Simulation summary

When Ir$_2$Pd$_2$SbAs (P4mm, no. 99) is calculated with SevenNet-l3i5 (machine-learned potential) (remark: without LO-TO splitting), the highest zone-center phonon is 246 cm⁻¹.

We ran WC on Zn$_2$VSe$_4$ (I$\bar{4}$, no. 82) ((001) biaxial strain, ε = +2.4%) and found that its density of states within about 0.2 eV of the Fermi level is 0.375 states/eV per atom, its spin polarisation near the Fermi level is 99.89 % and its largest spin moment on one atom is 1.064 μB.

We ran DFT (PBEsol) on B2 RhTi and found that its volume is 14.6 Å³ per atom. Measurements on RhTi (P4/mmm) find a volume of 14.95 Å³/atom (diffraction).

We ran TASK on Ag$_2$AlInS$_2$Te$_2$ (C2, no. 5) and found that its computed band gap is 1.90 eV.

When Pb$_2$SnS$_3$ (Immm, no. 71) (initial space group: Immm) is calculated with r2SCAN meta-GGA, the volume is 26.0 Å³ per atom.

We ran r2SCAN meta-GGA on YB2 (P6/mmm) (on the lattice of NpB2) and found that its bulk modulus is 195 GPa.

We ran DD-RSH-CAM on C$_6$H$_6$I$_2$N$_2$O (P$\bar{1}$, no. 2) and found that its computed smallest direct gap is 4.227 eV.

When SnHg$_2$Zn$_3$S$_6$ (C2, no. 5) is calculated with DFT (PBEsol), the formation energy is -0.37 eV per atom.

When Na2ScTiSe4 (P2/m) is calculated with SevenNet-0 (machine-learned potential), the formation energy is -1.39 eV per atom.

We ran AM05 on Sc$_4$In$_3$Te (Cmmm, no. 65) (remark: doubtful: it includes the strain energy of another functional's geometry) and found that its formation energy is -0.41 eV per atom.

When NaGaTe2 (P-4m2) (+1% biaxial strain in the (001) plane) is calculated with DFT (PBEsol), the onset of strong absorption (10 per μm) is 2.311 eV, the reflectance at 589 nm is 27.45 %, the refractive index at 589 nm is 3.164, the extinction coefficient at 589 nm is 0.325, the refractive index at 193 nm is 1.412 and the extinction coefficient at 193 nm is 2.114.

When RuW$_3$Ni$_2$Ag$_2$Al$_8$ (Fmmm, no. 69) is calculated with MACE-MPA-0 (machine-learned potential) (remark: without LO-TO splitting), the highest zone-center phonon is 332 cm⁻¹.

When CoAlCl$_6$ (C2/c, no. 15) is calculated with rev-vdW-DF2 (remark: doubtful), the electron effective mass is 3.91 electron masses.

We ran r2SCAN meta-GGA on MgSb$_2$O$_6$ (C2/m, no. 12) and found that its onset of strong absorption (10 per μm) is 3.981 eV, its reflectance at 589 nm is 11.75 %, its refractive index at 589 nm is 2.042, its extinction coefficient at 589 nm is 0.036, its refractive index at 193 nm is 1.976 and its extinction coefficient at 193 nm is 0.545. Experimentally, MgSb2O6 (bystromite, P42/mnm) has a refractive index of 1.885 (at 589 nm).

When stannite Cu2ZnGeSe4 (I-42m) (+1% uniaxial strain along [110]) is calculated with DFT (PBEsol), the volume is 21.5 Å³ per atom. Experimentally, unstrained Cu2ZnGeSe4 (I-42m) has a volume of 21.73 Å³/atom (diffraction).

When CaIr$_2$In$_2$ (P2$_1$/m, no. 11) is calculated with rMS-RPBEl, the volume is 22.2 Å³ per atom.

When La$_4$Ru$_4$AlGa (C2, no. 5) ((100) biaxial strain, ε = +2.4%) is calculated with DFT (PBEsol), the volume is 21.6 Å³ per atom.

When Nb$_4$Co$_3$Ni$_3$Cu$_2$ (Pm, no. 6) is calculated with PET-OMat-S (machine-learned potential), the bulk modulus is 187 GPa.

When KV$_2$Br$_6$ (P$\bar{3}$1m, no. 162) (spins antiparallel between neighbouring (0001) planes) is calculated with r2SCAN meta-GGA, the density of states within about 0.4 eV of the Fermi level is 0.605 states/eV per atom, the largest spin moment on one atom is 2.345 μB and the energy relative to the ferromagnetic start is 0.97 meV per V atom.

We ran GLLB-SC on CaSn$_2$Te$_3$ (P$\bar{3}$m1, no. 164) ((0001) biaxial strain, ε = -1%) and found that its hole mass (harmonic mean over directions) is 0.162 m_e.

We ran DFT (PBEsol) on Nb5Mo4 (P-3m1) and found that its bulk modulus is 225 GPa.

When ZrHg$_2$Sb (I$\bar{4}$m2, no. 119) ((001) biaxial strain, ε = -1.6%) is calculated with SCAN+rVV10, the volume is 21.4 Å³ per atom.

When CsVAs$_2$O$_7$ (C2, no. 5) ((010) biaxial strain, ε = +4.5%) is calculated with PET-OMat-S (machine-learned potential), the energy relative to the unstrained cell is 12.60 meV/atom and the mean in-plane stress, positive in tension is 2.186 GPa.

We ran r2SCAN meta-GGA on CuAu$_5$In$_2$ (Pmm2, no. 25) and found that its volume is 17.8 Å³ per atom.